Calculated properties

Q: What does HSE06 hybrid DFT give for a neutral Nb-on-W antisite in LiNbWO6 [P-421m] (36-atom cell)?
A: The theoretical widest gap near the Fermi level is 3.660 eV and the theoretical gap between filled and empty levels is 0.000 eV.

Task: estimate the r2SCAN meta-GGA result for a Pb_Nb center in fergusonite YNbO₄ (1/4 substitution).
Answer: theoretical widest gap near the Fermi level 2.939 eV and theoretical gap between filled and empty levels 0.000 eV
Experiment gives undoped YNbO4 (monoclinic fergusonite, C2/c) a band gap of 4.55 eV (powder, UV-vis diffuse reflectance).

Task: estimate the DD-RSH-CAM result for a Fe_Ge center (site 1 of 2) in GeS₂ [Fdd2] (1/12 substitution).
Answer: theoretical widest gap near the Fermi level 2.212 eV, theoretical gap between filled and empty levels 2.212 eV, net spin moment of the cell 4 μB and largest spin moment on one atom 4.218 μB
As measured, undoped GeS2 (phase not stated) has a band gap of 3.4 eV.

Task: estimate the HSE06 hybrid DFT result for Zn₇S₄Se₃ [R3].
Answer: theoretical widest gap near the Fermi level 2.827 eV and theoretical gap between filled and empty levels 2.827 eV

Q: What does DFT (PBEsol) give for Mo substituting for Ca in CaGa4O7 [C2/c] (1 in 4) (remark: doubtful: the moment doesn't fit the electron count, so bands are partly filled on this k-mesh)?
A: The theoretical widest gap near the Fermi level is 2.330 eV and the theoretical gap between filled and empty levels is 0.000 eV.

Task: estimate the r2SCAN meta-GGA result for a neutral Oᵢ center in In₇GaP₄As₄ [Pmm2] (32-atom simulation cell).
Answer: theoretical widest gap near the Fermi level 0.645 eV and theoretical gap between filled and empty levels 0.645 eV

Q: What does HSE06 hybrid DFT give for a Bi_Te center in HgGa₂Se₂Te₂ [C2] (1/10 substitution)?
A: The theoretical widest gap near the Fermi level is 0.975 eV and the theoretical gap between filled and empty levels is 0.000 eV.

Q: What does HSE06 hybrid DFT give for a Sb_Se center in cubic Na₃PSe₄ (1/16 substitution)?
A: The theoretical widest gap near the Fermi level is 1.052 eV, the theoretical gap between filled and empty levels is 0.000 eV, the net spin moment of the cell is 1 μB and the largest spin moment on one atom is 0.291 μB.

Q: What does DFT (PBEsol) give for a Sb_Hg center in Cu₂HgSiSe₄ [Pmn2₁] (1/4 substitution)?
A: The theoretical widest gap near the Fermi level is 0.297 eV and the theoretical gap between filled and empty levels is 0.000 eV.

Task: estimate the r2SCAN meta-GGA result for a Se_S center (site 6 of 6) in MgPb₃Sn₂S₆ [P3m1] (1/18 substitution) (remark: doubtful: the cells may differ in a second way, such as a distortion that only some of them made, so their differences needn't come from the stated change).
Answer: theoretical widest gap near the Fermi level 0.614 eV and theoretical gap between filled and empty levels 0.614 eV

Task: estimate the r2SCAN meta-GGA result for a neutral V_Zn center (next to 4 Te) in HgZn₄STe₄ [Cm] (30-atom simulation cell).
Answer: theoretical widest gap near the Fermi level 1.005 eV and theoretical gap between filled and empty levels 0.000 eV

Q: What does HSE06 hybrid DFT give for an atomically thin sheet of Th₂S₂SeH₂?
A: The theoretical widest gap near the Fermi level is 3.659 eV and the theoretical gap between filled and empty levels is 3.659 eV.

Q: What does B3PW91 give for a neutral Ca vacancy in KCaCl3 [Cmcm] (30-atom cell) (remark: doubtful: the cell, or its vacuum, may be too small for this result)?
A: The theoretical widest gap near the Fermi level is 4.527 eV, the theoretical gap between filled and empty levels is 2.079 eV and the largest spin moment on one atom is 0.385 μB.

Q: What does HSE06 hybrid DFT give for a Si_Ga center (site 1 of 5) in In₂Ga₅P₇ [Cm] (1/10 substitution)?
A: The theoretical widest gap near the Fermi level is 1.738 eV and the theoretical gap between filled and empty levels is 0.000 eV.

Task: estimate the DD-r2SCANH result for a neutral Tiᵢ center in Cd₂SnO₄ [Pbam] (28-atom simulation cell).
Answer: theoretical widest gap near the Fermi level 1.185 eV

Task: estimate the HISS result for Hf2SnS3Se3 [P3m1].
Answer: theoretical widest gap near the Fermi level 1.230 eV and theoretical gap between filled and empty levels 1.230 eV

Task: estimate the HSE06+SOC result for an Ag_Ga center (site 1 of 3) in Ga₇Te₁₀ [R32] (1/14 substitution).
Answer: theoretical widest gap near the Fermi level 1.059 eV, net spin moment of the cell 0.003 μB and largest spin moment on one atom 0.002 μB

Task: estimate the DD-RSH-CAM result for Ni substituting for Mn in Mg3MnO4 [Cmmm] (1 in 8).
Answer: theoretical widest gap near the Fermi level 5.962 eV, theoretical gap between filled and empty levels 5.962 eV, net spin moment of the cell 3 μB and largest spin moment on one atom 4.512 μB

Task: estimate the DD-PBE0 result for a C_N center (site 1 of 3) in InGa₆N₇ [R3] (1/14 substitution).
Answer: theoretical widest gap near the Fermi level 1.209 eV, net spin moment of the cell 1 μB and largest spin moment on one atom 0.269 μB

Q: What does HSE06 hybrid DFT give for a neutral Br vacancy in Tl2PdBr4 [P4/mmm] (28-atom cell) (remark: doubtful)?
A: The theoretical widest gap near the Fermi level is 1.554 eV.

Task: estimate the DD-r2SCANH result for In substituting for Tl in Tl2AlF5 [Cmcm] (1 in 8).
Answer: theoretical widest gap near the Fermi level 5.669 eV and theoretical gap between filled and empty levels 5.669 eV

Task: estimate the DSH result for BaO8Cl2 [Fddd].
Answer: theoretical widest gap near the Fermi level 10.91 eV and theoretical gap between filled and empty levels 10.91 eV

Task: estimate the HSE06 hybrid DFT result for ordered In₀.₅Al₀.₅Sb [Pm].
Answer: theoretical widest gap near the Fermi level 1.207 eV and theoretical gap between filled and empty levels 1.207 eV

Task: estimate the BEEF-vdW result for KN₂O₂SF₅ [P2₁/m].
Answer: theoretical widest gap near the Fermi level 2.837 eV and theoretical gap between filled and empty levels 2.837 eV